Zr2Cr4Si5 (Ibam): calculated and measured properties

### Volume
| source | value | notes |
|---|---|---|
| DFT-r2SCAN | 14.06 Å³/atom | calculated |
| DFT-PBE | 13.77 Å³/atom | calculated |
| expt. | 13.99 Å³/atom | diffraction |